DFT results

hexagonal MoTe2 (+2.4% uniaxial deformation along [1-100]) was studied in rVV10, where its lattice constant a equals 3.659 Å, its length of lattice vector c equals 14.15 Å, its ρ equals 7.218 g cm⁻³, its mean distance to the closest neighbouring atom equals 2.765 Å, its d_min(Mo–first shell) equals 2.765 Å and its maximum distance from Mo to its first-shell neighbors equals 2.784 Å. Experimentally, unstrained MoTe2 (2H, P63/mmc) has a = 3.53, c = 13.96 Å. Experimentally, unstrained MoTe2 (P63/mmc) has a density of 7780 kg/m³.
Within DFT-PBEsol, TiSi (titanium silicide) (#65) (biaxial ε∥ = -0.5%, (010) plane) is found to have a maximum distance from Si to its first-shell neighbors of 2.802 Å and a (010) out-of-plane strain of 0.640 %.
Within DFT (LDA), a 2D form of In6Se5S is found to have an ionization potential of 6.03 eV.
Pt (#225) was studied in EAM (force field), where its mean atomic volume equals 15.7 Å³ per atom. Measurements on it find a volume of 15.09 Å³/atom (diffraction).